DFT results

We ran PBEsol on Nb2MnFeIr2Al2 (P-4m2) (remark: without LO-TO splitting) and found that its highest zone-center phonon is 360 cm⁻¹.
When MgTaCo4Ga2 (P4/mmm) (+2.25% uniaxial strain along [110]) is calculated with LDA, the calculated band gap is 0.00 eV.
When Bi2Te3 (P-3m1) (+2% biaxial strain in the (0001) plane) is calculated with HSE06+D3, the electron effective mass is 0.13 electron masses. Experiment gives unstrained Bi2Te3 (tetradymite, R-3m) an electron mass of 0.58 m_e (density-of-states).
When Be6CdHgS8 (F-43m) is calculated with SCAN, the median energy of the optical transitions is 7.251 eV.
When V4MoIr5 (P4/mmm) is calculated with PBEsol, the density of states within about 0.2 eV of the Fermi level is 1.007 states/eV per atom.
We ran PBEsol on Rb2K2ZnP2 (R-3m) (+2.4% uniaxial strain along [1-100]) and found that its volume is 35.6 Å³ per atom.
We ran PBEsol on AuNi2InSn4 (P-3m1) (+0.5% biaxial strain in the (11-20) plane) and found that its calculated band gap is 0.00 eV.
We ran LDA on K2PbSnGeSe4 (Cm) and found that its calculated smallest direct gap is 0.871 eV.
We ran rVV10 on C24H16S2 (P2_1/c) (at 1 GPa) and found that its electron effective mass is 2.26 electron masses.
When MnRhAsO (Pmmn) (spins up-down-up-down) is calculated with PBEsol, the mean distance to the nearest neighbour is 2.205 Å.
We ran SOGGA11 on CoNi5 (P2/m) (+1.5% biaxial strain in the (100) plane) and found that its volume is 12.0 Å³ per atom.
When LaAuO2 (P2/c) is calculated with MACE-MPA-0+D3(BJ) (machine-learned potential), the shear modulus (Hill average) is 23.67 GPa, the Young's modulus (Hill average) is 65.78 GPa, the Poisson's ratio (Hill average) is 0.389, the longitudinal speed of sound in a polycrystal is 3.926 km/s, the transverse speed of sound in a polycrystal is 1.672 km/s and the elastic Debye temperature is 214.6 K.
We ran PBEsol on Cs2RbIrF6 (I4/m) and found that its density is 5.547 g/cm³, its mean distance to the nearest neighbour is 2.294 Å, its lattice constant a is 6.516 Å, its lattice constant c is 9.271 Å and its mean distance from the Ir site to its 6 nearest neighbours is 2.012 Å.
When CoRu7 (Fm-3m) (on the lattice of CoNi7) is calculated with HSE06, the magnetic moment is 0.05 μB per atom.
We ran LDA on In2AlTeSe2 (Cm) and found that its hole mass (harmonic mean over directions) is 0.234 m_e.
When a 2D form of TaReS2Se2 is calculated with PBEsol (remark: doubtful), the electron affinity is 4.56 eV.
We ran rev-vdW-DF2 on C8H6P2O2Te4 (P-1) (at 1.5 GPa) and found that its calculated band gap is 0.00 eV.
We ran r2SCAN+rVV10 on Ge3Sc2Se3Te3 (R3m) (at 1 GPa) and found that its change in volume is -3.007 %.
We ran PBEsol on W2Cu5Pt7Ni2 (I-42m) and found that its formation energy is -0.08 eV per atom.
We ran HLE16 on LuBiH2O2S2 (Pm) (on the lattice of YLuH2O2S2) and found that its calculated smallest direct gap is 2.809 eV.
When TiZnIn2 (P4/mmm) is calculated with WC, the bulk modulus is 98 GPa.
When Ga2CrTeO8 (Cmmm) (-2.4% biaxial strain in the (001) plane) is calculated with r2SCAN, the largest spin moment on one atom is 2.102 μB and the mean in-plane stress, positive in tension is -10.25 GPa.
We ran r2SCAN on CaV3O8 (C2/m) and found that its formation energy is -2.78 eV per atom.
We ran GLLB-SC on SrPdF6 (R-3m) (remark: doubtful) and found that its electron effective mass is 2.77 electron masses.
We ran HSE06 on Ti2Cr (I4/mmm) (+1.5% biaxial strain in the (001) plane) and found that its calculated band gap is 0.00 eV.
We ran PBEsol on UPtP2 (P4/nmm) and found that its density is 12.51 g/cm³, its mean distance to the nearest neighbour is 2.674 Å, its lattice constant a is 3.811 Å, its lattice constant c is 9.049 Å and its mean distance from the Pt site to its 4 nearest neighbours is 2.610 Å.
When Sn7Si2C3 (P3m1) is calculated with PET-OMAD-S (machine-learned potential) (remark: without LO-TO splitting), the highest zone-center phonon is 647 cm⁻¹.
When Ag3Sn2Sb (P4/mmm) is calculated with vdW-DF2, the density of states within about 0.2 eV of the Fermi level is 0.390 states/eV per atom.
We ran PBEsol on LiZnCdGaSe4 (I-4) (+1.5% biaxial strain in the (110) plane) and found that its hole mass (harmonic mean over directions) is 0.325 m_e, its energy relative to the unstrained cell is 2.616 meV/atom and its mean in-plane stress, positive in tension is 1.178 GPa.
We ran AM05 on CdSiF6 (R-3) and found that its volume is 13.3 Å³ per atom.
We ran HSE06 on CdHg3Te4 (I-42m) (+1% biaxial strain in the (100) plane) and found that its calculated band gap is 0.22 eV.
We ran r2SCAN+D3(BJ) on C30H36Br2N2O4 (P-1) (at 0.5 GPa) and found that its lattice constant b is 8.228 Å, its density is 1.643 g/cm³, its mean distance to the nearest neighbour is 1.168 Å, its shortest distance from Br to its first shell of neighbours is 1.887 Å, its longest distance from Br to its first shell of neighbours is 1.887 Å and its change in volume is -3.847 %. Experimentally, C30H36Br2N2O4 (P-1) has a = 4.681, b = 8.334, c = 18.206 Å (153 K, X-ray diffraction, on the paper's own axes).